Computed values

[DFT (PBEsol)] VMn3Se6 in R-3, biaxial ε∥ = -0.8%, (0001) plane: volume per atom = 18 Å3/atom
[r2SCAN meta-GGA] Al3Ga4P6As in R3m: volume per atom = 21 Å3/atom
[DFT (PBEsol)] RhSn2 in I4/mcm: volume per atom = 19 Å3/atom; vs experiment: volume = 19.37 Å³/atom (diffraction)
[DFT (PBEsol)] Rb2TeBr2Cl2I2 in C2/m: volume per atom = 36 Å3/atom
[PET-OMat-S (machine-learned potential)] MgZn2O3 in I-4m2: volume per atom = 12 Å3/atom
[r2SCAN meta-GGA] Ga4P3Bi in I-42m: volume per atom = 23 Å3/atom
[WC] VAg3 in Pm-3m: volume per atom = 17 Å3/atom
[r2SCAN meta-GGA] Ir3Si4 in R-3m: volume per atom = 15 Å3/atom
[MACE-MPA-0 (machine-learned potential)] SrYGa8 in C2/m (remark: doubtful: it relaxed to a cell whose proportions differ from the given one's by over 8%): volume per atom = 20 Å3/atom
[HSE06+D3] Al2H2FBr3 in P3m1: volume per atom = 16 Å3/atom
[PET-OMat-S+D3(BJ) (machine-learned potential)] Cu2ZnGeS3Te in P1, pressure: 6 GPa: volume per atom = 19 Å3/atom
[r2SCAN meta-GGA] HfTi2SiO8 in Immm: volume per atom = 10 Å3/atom
[DFT (PBEsol)] Ga2AlNAs2 in P3m1: volume per atom = 19 Å3/atom
[r2SCAN meta-GGA] Sc3Sb2Bi in P63/mmc: volume per atom = 26 Å3/atom
[r2SCAN meta-GGA] Mo2TaNbAs6 in Cm, at 3 GPa: volume per atom = 18 Å3/atom
[DFT (PBEsol)] Fe3CoNi4 in P4/mmm: volume per atom = 11 Å3/atom